First-principles data

As measured, MoO3 (Pnma) has a volume of 12.68 Å³/atom (diffraction). According to r2SCAN+rVV10, monoclinic MoO$_3$ (P2$_1$/c, monoclinic) has a volume per atom of 12.0 Å3/atom.